DFT results

When Cu3Ag6In2 (C2/m, No. 12) is calculated with r²SCAN, the atomic volume is 16 Å³/atom. We ran OFR2 on TaPtNi2 (P4/mmm, No. 123) and found that its atomic volume is 13 Å³/atom. We ran EAM (force field) on Ti3Pb (Pm-3m) and found that its atomic volume is 22 Å³/atom. We ran CHGNet 0.3.0 (machine-learned potential) on lead cyanamide (PbCN2) (P63/mmc, No. 194) and found that its atomic volume is 18 Å³/atom. As measured, PbCN2 (Pna21) has a volume of 15.75 Å³/atom (diffraction). We ran HISS on FePdNi (C2/m, No. 12) and found that its atomic volume is 14 Å³/atom. When Cd4Cu2S5O (C2/m, No. 12) is calculated with GGA-PBEsol, the atomic volume is 18 Å³/atom. We ran HSE on NiAl4 (I4/m, No. 87) and found that its atomic volume is 14 Å³/atom. When C8H10N2 (P21/c, No. 14) (P = 2 GPa) is calculated with HSE06+D3(BJ), the atomic volume is 8 Å³/atom. In experiments on C8H10N2 (P21/c) at ambient pressure, the volume is 9.35 Å³/atom (295 K, diffraction). We ran PET-OMAD-S+D3(BJ) (machine-learned potential) on C3H9ClSi (P21/m, No. 11) and found that its atomic volume is 10 Å³/atom. In the lab, C3H9ClSi (P21/m) shows a volume of 11.72 Å³/atom (157 K, diffraction). When BaCu2GeS4 (I222, No. 23) is calculated with PET-OMAD-S (machine-learned potential), the atomic volume is 22 Å³/atom. In experiments on BaCu2GeS4 (P31), the volume is 21.65 Å³/atom (diffraction). When CsMnRuO6 (P-31m) is calculated with GGA-PBEsol, the atomic volume is 16 Å³/atom. When Cu4Al (P213) (+3% biaxial strain in the (001) plane) is calculated with vdW-DF3-opt2, the atomic volume is 12 Å³/atom.